Calculated properties

With RPA@r²SCAN, we obtain for ZnPdPtZr (Imm2, no. 44) a formation enthalpy of -0.81 eV/atom. With LDA, we obtain for HgCd$_{2}$MgS$_{4}$ (Pm, no. 6) (remark: doubtful: it includes the strain energy of another functional's geometry) a formation enthalpy of -0.78 eV/atom. Calculations on Ag$_{3}$Au (P6$_{3}$/mmc, no. 194) with LAK (remark: doubtful: it includes the strain energy of another functional's geometry) yield a formation enthalpy of -0.01 eV/atom. Calculations on InAl3P2As2 (Cm) with MACE-MPA-0 (machine-learned potential) yield a formation enthalpy of -0.46 eV/atom. With PET-OMAD-S (machine-learned potential), we obtain for Al$_{3}$In$_{2}$N$_{4}$As (R3m, no. 160) a formation enthalpy of -0.65 eV/atom. Calculations on CuCo$_{2}$Ti$_{3}$ (P-3m1, no. 164) with LDA (remark: doubtful: it includes the strain energy of another functional's geometry) yield a formation enthalpy of -0.27 eV/atom. Calculations on Pd$_{2}$LaEuSb$_{2}$ (P-3m1, no. 164) with HSE06 yield a formation enthalpy of -1.25 eV/atom. Calculations on Mg2YFe2 (I4/mmm) with MACE-MPA-0 (machine-learned potential) yield a formation enthalpy of 0.18 eV/atom. Calculations on SiGe$_{13}$ (I-4m2, no. 119) with r2SCAN yield a formation enthalpy of 0.00 eV/atom. With MACE-MPA-0 (machine-learned potential), we obtain for Ni$_{3}$Ir$_{3}$CrV (P-6m2, no. 187) a formation enthalpy of -0.24 eV/atom. With PBEsol, we obtain for BeMg$_{3}$O$_{4}$ (P6$_{3}$mc, no. 186) a formation enthalpy of -2.66 eV/atom. Calculations on SeO$_{2}$ (P4$_{1}$2$_{1}$2, no. 92) with MS-B86bl yield a formation enthalpy of -0.53 eV/atom. As measured, SeO2 (P42/mbc) has a formation enthalpy of -0.795 eV/atom (298 K). Calculations on MgYIr2Ga2 (P-3m1) with BLYP (remark: doubtful: it includes the strain energy of another functional's geometry) yield a formation enthalpy of -0.66 eV/atom. Calculations on Pb$_{8}$SSe$_{3}$Te$_{4}$ (R-3m, no. 166) with LDA (remark: doubtful: it includes the strain energy of another functional's geometry) yield a formation enthalpy of -0.42 eV/atom. With r²SCAN+SOC, we obtain for AlZn$_{3}$ (Cmmm, no. 65) a formation enthalpy of 0.03 eV/atom. Calculations on Zn$_{4}$HgMg$_{3}$Te$_{8}$ (P3m1, no. 156) with HSE06 (remark: doubtful: it includes the strain energy of another functional's geometry) yield a formation enthalpy of -0.71 eV/atom. With HSE06, we obtain for Ag$_{2}$SrSe$_{2}$ (P-3m1, no. 164) a formation enthalpy of -1.03 eV/atom. Calculations on Zn$_{4}$HgMg$_{3}$S$_{8}$ (P3m1, no. 156) with PBEsol yield a formation enthalpy of -0.95 eV/atom. Calculations on Ba$_{3}$GeS$_{3}$O$_{2}$ (Cmm2, no. 35) with r²SCAN+D3(BJ) (remark: doubtful: it includes the strain energy of another functional's geometry) yield a formation enthalpy of -2.20 eV/atom. With LDA, we obtain for Sc$_{4}$As$_{3}$N (Pm-3m, no. 221) (remark: doubtful: it includes the strain energy of another functional's geometry) a formation enthalpy of -1.30 eV/atom. Calculations on TiPbO$_{3}$ (P2$_{1}$/m, no. 11) with LDA (remark: doubtful: it includes the strain energy of another functional's geometry) yield a formation enthalpy of -2.58 eV/atom. Experimentally, TiPbO3 (P4mm) has a formation enthalpy of -1191 kJ/mol (single crystal, 298 K, Knudsen effusion mass spectrometry with DSC heat capacities). Calculations on AlInPdBa (R3m, no. 160) with rev-vdW-DF2 yield a formation enthalpy of -0.50 eV/atom. Calculations on Cr$_{2}$Ti$_{2}$C$_{3}$ (C2/m, no. 12) with HSE06 yield a formation enthalpy of -0.31 eV/atom. Calculations on CaAl2B2O7 (R32) with SCAN (remark: doubtful: it includes the strain energy of another functional's geometry) yield a formation enthalpy of -3.15 eV/atom. With vdW-DF-cx, we obtain for AgPdCa$_{2}$P$_{2}$ (P-6m2, no. 187) a formation enthalpy of -0.91 eV/atom. With PET-OMat-S (machine-learned potential), we obtain for AlInSc$_{4}$N$_{6}$ (C2/m, no. 12) a formation enthalpy of -1.41 eV/atom. Calculations on SnSTe (F-43m, no. 216) with LDA (remark: doubtful: it includes the strain energy of another functional's geometry) yield a formation enthalpy of -0.27 eV/atom. With vdW-DF2, we obtain for RhIrTi$_{4}$ (P4/mmm, no. 123) a formation enthalpy of -0.69 eV/atom. With LAK, we obtain for ZrScN$_{2}$ (R-3m, no. 166) (remark: doubtful: it includes the strain energy of another functional's geometry) a formation enthalpy of -1.99 eV/atom. With r2SCAN, we obtain for BeNa$_{2}$GeS$_{4}$ (I-4, no. 82) a formation enthalpy of -1.06 eV/atom. Calculations on CuPt$_{2}$Ir (Pmmm, no. 47) with HSE06 yield a formation enthalpy of -0.01 eV/atom. With r²SCAN-L, we obtain for ZnAu (I4$_{1}$/amd, no. 141) a formation enthalpy of -0.17 eV/atom. Measurements on ZnAu (Pm-3m) find a formation enthalpy of -46.1 kJ/mol, or -0.239 eV/atom (298 K).